{"formula": "monoclinic Ir3RhCu", "sg": "Cm, monoclinic", "xc": "r2SCAN+D3(BJ)", "V/N [A^3/atom]": 13.5}
{"formula": "tetragonal CdHgZn2Te4", "sg": "P-42m, tetragonal", "xc": "PBEsol+D3(BJ)", "V/N [A^3/atom]": 29.7}
{"formula": "orthorhombic Na2AgP", "sg": "Cmcm, orthorhombic", "xc": "PBEsol", "V/N [A^3/atom]": 21.2}
{"formula": "SrO2", "sg": "Cmcm", "xc": "LDA", "V/N [A^3/atom]": 16.3, "experiment": "SrO2 (I4/mmm): volume = 13.76 Å³/atom (diffraction)"}
{"formula": "rhombohedral CoAuAg2", "sg": "R3m, rhombohedral", "xc": "PBEsol", "V/N [A^3/atom]": 15.3}
{"formula": "Pt2Cu3", "sg": "C2/m", "xc": "r2SCAN", "V/N [A^3/atom]": 13.2}
{"formula": "tetragonal KAcPb2Se4", "sg": "I4/mmm, tetragonal", "xc": "HSE06", "V/N [A^3/atom]": 31.1}
{"formula": "tetragonal Al3PTe2", "sg": "I4/mmm, tetragonal", "xc": "r2SCAN", "V/N [A^3/atom]": 23.4}
{"formula": "rhombohedral PtCoO2", "sg": "R-3m, rhombohedral", "case": "(0001)-plane biaxial strain: +1.2%", "xc": "PBEsol", "V/N [A^3/atom]": 10.3}
{"formula": "monoclinic Ca3VO4", "sg": "P2/c, monoclinic", "xc": "HSE06", "V/N [A^3/atom]": 12.7}
{"formula": "tetragonal TiAlN2", "sg": "I41/amd, tetragonal", "xc": "PBEsol", "V/N [A^3/atom]": 8.9}
{"formula": "orthorhombic Ni3S", "sg": "Cmcm, orthorhombic", "xc": "BEEF-vdW", "V/N [A^3/atom]": 12.1}